First-principles data

formula & symmetry & system & theory & remark & ΔE_f [eV per atom] & lab value \\
\hline
CuC₃NH₄I & P1̄ & - & PET-MAD-S 1.6+D3(BJ) (machine-learned potential) & - & -0.15 & - \\
ordered MgTe₀.₇₅S₀.₂₅ & Cm & - & DFT-HSE06 & - & -1.12 & - \\
α-Si3N4 & P31c & - & DFT-r2SCAN & - & -1.28 & formation enthalpy -828.7 kJ/mol (powder, 298.15 K, fluorine combustion calorimetry) \\
MgZrPdZn & F-43m & - & r2SCAN+SOC & - & -0.51 & - \\
Zn₅Ag₄Pd & P4/mmm & - & DFT-PBEsol & - & -0.16 & - \\
MoReS3Se & P2/m & sheet, 1 layer & DFT-r2SCAN & doubtful: it includes the strain energy of another functional's geometry & -0.62 & - \\
Rh₄Zr₄SbAs₃ & P4̄3m & - & DFT-r2SCAN & - & -1.14 & - \\
Pb₂Cd₂Rb₃Cs & Pm & - & DFT-HSE06 & - & -0.19 & - \\
NiSrBaH₄ & Cmcm & - & DFT (LDA) & doubtful: it includes the strain energy of another functional's geometry & -0.47 & - \\
CuCo₂La₆Ba₃ & P3̄1m & - & PET-OMat-S (machine-learned potential) & - & -0.03 & - \\
GaAlAsSb & Pmm2 & - & DFT (LDA) & doubtful: it includes the strain energy of another functional's geometry & -0.25 & - \\
iron disilicide (FeSi₂) & Cmce & - & DFT (LDA) & doubtful: it includes the strain energy of another functional's geometry & -0.60 & formation enthalpy -19.4 kcal/mol (β-lebeauite, 298 K) \\
Y₂STeSe & Cm & - & r2SCAN+D3(BJ) & - & -2.04 & - \\
GaNiRuMg & F4̄3m & - & MACE-MPA-0 (machine-learned potential) & - & -0.26 & - \\
Zr6C2N3O & C2/m & - & BEEF-vdW & doubtful: it includes the strain energy of another functional's geometry & -1.64 & - \\
Pb₁₀TeSSe₈ & P1̄ & - & MS0 & doubtful: it includes the strain energy of another functional's geometry & -0.49 & - \\
CuNb₆AsP & P6̄ & - & MACE-MPA-0 (machine-learned potential) & - & -0.38 & - \\
Zr₆CO₂ & P3̄1m & - & DFT-PBEsol & - & -1.48 & - \\
Cd₂RbKF₆ & Fm3̄m & - & PET-MAD-S 1.6 (machine-learned potential) & - & -2.72 & - \\
Nb₃CN₂ & P2₁ & - & MACE-MPA-0 (machine-learned potential) & - & -0.85 & - \\
ordered ZrI₂.₅Cl₀.₅ & Amm2 & - & HSE06+D3(BJ) & - & -1.53 & - \\
TaPd2 & I4/mmm & - & DFT-HSE06 & doubtful: it includes the strain energy of another functional's geometry & -0.60 & - \\
Ac2Cu2O2SeS & Imma & - & DFT-HSE06 & - & -2.20 & - \\
RhWMoTi₃ & I4/mmm & - & DFT (LDA) & doubtful: it includes the strain energy of another functional's geometry & -0.33 & - \\
ThAsS & P4/nmm & - & r2SCAN+SOC & doubtful: it includes the strain energy of another functional's geometry & -1.77 & - \\
InPt₂U₂ & P4/mbm & - & DFT-HSE06 & not the ground state; doubtful: it includes the strain energy of another functional's geometry & -1.06 & - \\
chalcopyrite AgAlS2 & I-42d & - & DFT (LDA) & - & -0.84 & - \\
BiSnAs₃S₇ & Cm & - & DFT (LDA) & doubtful: it includes the strain energy of another functional's geometry & -0.33 & - \\
In₆TeSe₃S₄ & P1 & - & PET-OMat-S (machine-learned potential) & - & -0.46 & - \\
Zn₁₂Mn & Im3̄ & - & MACE-MPA-0 (machine-learned potential) & - & 0.03 & - \\
VNbO₅ & P1̄ & - & mBEEF & doubtful: it includes the strain energy of another functional's geometry & -2.68 & - \\
Sn₂HfS₂Se₄ & C2/m & - & rev-vdW-DF2 & doubtful: it includes the strain energy of another functional's geometry & -0.68 & - \\